formula	space group	experiment	theory	mean atomic volume [Å3/atom]
MnReY	Imma, #74	-	r2SCAN	18.3
Li2CuF4	P21/c	-	r2SCAN	9.6
ZnS2O7	C2	-	HSE06	16.0
Bi<sub>2</sub>Ag<sub>3</sub>NaO<sub>6</sub>	C2/c, #15	-	r2SCAN	16.6
RbPO<sub>3</sub>	Pbcm, #57	RbPO3 (P21/c): volume 16.50 Å³/atom (diffraction)	r2SCAN	15.6
Al<sub>2</sub>MgGeO<sub>6</sub>	R3, #146	-	r2SCAN	9.0
Pt<sub>2</sub>B	P6<sub>3</sub>/mmc, #194	-	r2SCAN	12.8
CuY<sub>2</sub>O<sub>4</sub>	Cmce, #64	-	PBEsol	12.2
FeO	P4/nmm, #129	FeO (R-3m): volume 10.04 Å³/atom (12 K, diffraction)	r2SCAN+rVV10	9.5
TaNdO<sub>4</sub>	P2<sub>1</sub>/c, #14	TaNdO4 (C2/c): volume 13.06 Å³/atom (diffraction)	r2SCAN+rVV10	13.1
Ti<sub>3</sub>Li<sub>4</sub>O<sub>8</sub>	C2, #5	-	r2SCAN	9.3
SrIF	P4/nmm, #129	-	r2SCAN+rVV10	26.4
AlFe<sub>5</sub>VSi	P4/nmm, #129	-	PBE	11.2
Mn<sub>3</sub>Co<sub>2</sub>O<sub>8</sub>	Pmn2<sub>1</sub>, #31	volume 10.16 Å³/atom (diffraction)	r2SCAN+U	10.1
CaBeCO<sub>3</sub>F<sub>2</sub>	Pm, #6	-	r2SCAN	11.4
MnLiO<sub>2</sub>	I-42d, #122	MnLiO2 (Pmmn): volume 9.23 Å³/atom (diffraction)	r2SCAN+U	10.0
Co<sub>2</sub>MgO<sub>4</sub>	Fd-3m, #227	-	r2SCAN+U	9.4
BaOs2As2	I4/mmm	-	r2SCAN+rVV10	21.3
Si<sub>3</sub>O<sub>4</sub>F<sub>4</sub>	P2<sub>1</sub>2<sub>1</sub>2<sub>1</sub>, #19	-	r2SCAN	14.8
GaLa	Pnma, #62	-	r2SCAN	27.8
LiCu3SeS	P21	-	r2SCAN	18.5
SnSrN<sub>2</sub>	Pna2<sub>1</sub>, #33	-	r2SCAN	17.6
NaBiMo2O8	I-4	-	r2SCAN	13.2
Sr2BiFeO6	I4/m	-	r2SCAN+U	13.2
Cs2PtHg	Fm-3m	-	r2SCAN+rVV10	35.3
LaBa<sub>2</sub>Ag<sub>5</sub>S<sub>6</sub>	C2/m, #12	volume 23.47 Å³/atom (diffraction)	PBE	24.3
L21 InZrPd<sub>2</sub>	-	-	r2SCAN	17.8
Mg<sub>5</sub>GeAs<sub>2</sub>	R-3m, #166	-	r2SCAN+rVV10	21.1
Mn<sub>2</sub>CsP<sub>2</sub>	I4/mmm, #139	volume 23.87 Å³/atom (diffraction)	PBE	21.5
K3AsF6	C2/m	-	r2SCAN	19.0
Nb7N12	P-6	-	r2SCAN	9.6
Pb<sub>8</sub>NaCs<sub>3</sub>O<sub>18</sub>	R-3m, #166	-	r2SCAN+rVV10	20.6